DFT results

orthorhombic Ti<sub>12</sub>CO<sub>3</sub>N<sub>2</sub> (space group No. 35) (external pressure of 10 GPa) was studied in MACE-MPA-0 (machine-learned potential), where its volume equals 11.9 Å³ per atom.

PbHfS3 (space group R-3c) was studied in HSE06, where its volume equals 23.1 Å³ per atom. When PbHfS3 (Pnma) is measured, the volume is 23.40 Å³/atom (diffraction).

C12H8N2O4 (space group P-1) (at 2 GPa) was studied in HSE06+D3, where its lattice constant a equals 3.527 Å, its lattice constant b equals 6.144 Å, its lattice constant c equals 10.60 Å, its density equals 1.807 g/cm³, its mean distance to the nearest neighbour equals 1.157 Å and its shortest distance from N to its first shell of neighbours equals 1.321 Å. Measurements on C12H8N2O4 (P-1) find a = 3.738, b = 6.393, c = 10.779 Å (single crystal, 298 K, single-crystal X-ray diffraction, on the paper's own axes).

Within SevenNet-l3i5+D3(BJ) (machine-learned potential), monoclinic In<sub>3</sub>BAs<sub>4</sub> (space group No. 8) is found to have a volume of 24.0 Å³ per atom.

Within HSE06, hexagonal Cu<sub>2</sub>Ge<sub>3</sub> (space group No. 194) (lattice parameters set to Au<sub>2</sub>Ge<sub>3</sub> values) is found to have a density of states within about 0.2 eV of the Fermi level of 0.414 states/eV per atom.

Within AM05, cubic V<sub>6</sub>GePb (space group No. 200) (external pressure of 6 GPa) is found to have a density of states within about 0.2 eV of the Fermi level of 1.456 states/eV per atom.

Cd2SeTe (space group P4/nmm) was studied in vdW-DF-cx, where its volume equals 25.3 Å³ per atom.

monoclinic Pb<sub>6</sub>S<sub>2</sub>SeTe<sub>3</sub> (space group No. 12) (under biaxial strain of -0.75% in the (001) plane) was studied in PBEsol, where its onset of strong absorption (10 per μm) equals 1.220 eV, its reflectance at 589 nm equals 67.39 %, its refractive index at 589 nm equals 6.176, its extinction coefficient at 589 nm equals 4.926, its refractive index at 193 nm equals 1.286 and its extinction coefficient at 193 nm equals 1.369.

Within r²SCAN, monoclinic ordered Ta<sub>0.25</sub>Nb<sub>0.75</sub>N (space group No. 11) is found to have a volume of 10.8 Å³ per atom.

Within PBEsol, orthorhombic VCr<sub>2</sub>InB<sub>4</sub> (space group No. 47) is found to have a density of states within about 0.2 eV of the Fermi level of 0.516 states/eV per atom, a shear modulus (Hill average) of 118.0 GPa, a Young's modulus (Hill average) of 300.2 GPa, a Poisson's ratio (Hill average) of 0.272, a longitudinal speed of sound in a polycrystal of 7.413 km/s and a transverse speed of sound in a polycrystal of 4.146 km/s.

Within HSE12s, Ge2SnSe2Te2 (space group C2/m) (on the lattice of Ge2PtSe2Te2) is found to have a calculated band gap of 0.00 eV.

orthorhombic Ru<sub>2</sub>PtAl<sub>3</sub> (space group No. 65) was studied in HSE06, where its energy of formation equals -1.10 eV per atom.

Ti2CoAl5 (space group C2/m) was studied in r²SCAN, where its lattice constant a equals 9.529 Å, its lattice constant b equals 5.596 Å, its lattice constant c equals 5.468 Å, its density equals 4.027 g/cm³, its mean distance to the nearest neighbour equals 2.734 Å and its β of the conventional cell equals 125.0 °.

Within LDA, hexagonal Hf<sub>4</sub>PbC<sub>2</sub>As (space group No. 187) is found to have a density of states within about 0.2 eV of the Fermi level of 0.278 states/eV per atom.

Within PBEsol0, rhombohedral TiSn<sub>3</sub>S<sub>8</sub> (space group No. 166) (+2% biaxial strain parallel to (11-20), zero out-of-plane strain) is found to have a calculated band gap of 1.98 eV.

Within r²SCAN, Sc4CoPt3 (space group Pmm2) (on the lattice of Sc4CoNi3) is found to have a calculated band gap of 0.00 eV.